## cubic GeTe in Fm-3m
DFT (PBEsol) results
Voigt–Reuss–Hill shear modulus: 46.21 GPa
Young's modulus (Voigt–Reuss–Hill average): 108.8 GPa
stiffness matrix element C11: 174.9 GPa
stiffness matrix element C12: -2.97 GPa
stiffness matrix element C44: 28.86 GPa
measured: GeTe (R3m): shear modulus 20 GPa (resonant ultrasound spectroscopy at room temperature), Young's modulus 50.9 GPa (resonant ultrasound spectroscopy at room temperature)

## PtAg in P63/mmc
EAM (force field) results
Voigt–Reuss–Hill shear modulus: 52.84 GPa
Young's modulus (Voigt–Reuss–Hill average): 144.6 GPa
stiffness matrix element C11: 324.1 GPa
stiffness matrix element C12: 188.9 GPa
stiffness matrix element C13: 131.6 GPa
stiffness matrix element C33: 190.2 GPa

## In2GaAlO6 in R3
DFT (PBEsol) results
Voigt–Reuss–Hill shear modulus: 82.70 GPa
Young's modulus (Voigt–Reuss–Hill average): 217.4 GPa
stiffness matrix element C11: 340.1 GPa
stiffness matrix element C12: 167.6 GPa
stiffness matrix element C13: 121.2 GPa

## 21R-SiC in R3m
Tersoff (force field) results
Voigt–Reuss–Hill shear modulus: 182.1 GPa
Young's modulus (Voigt–Reuss–Hill average): 429.9 GPa
stiffness matrix element C11: 485.2 GPa
stiffness matrix element C12: 123.2 GPa
stiffness matrix element C13: 64.45 GPa
stiffness matrix element C33: 544.0 GPa
measured: SiC (phase not stated): shear modulus 192 GPa; SiC (α, P63mc): Young's modulus 414 GPa (ceramic)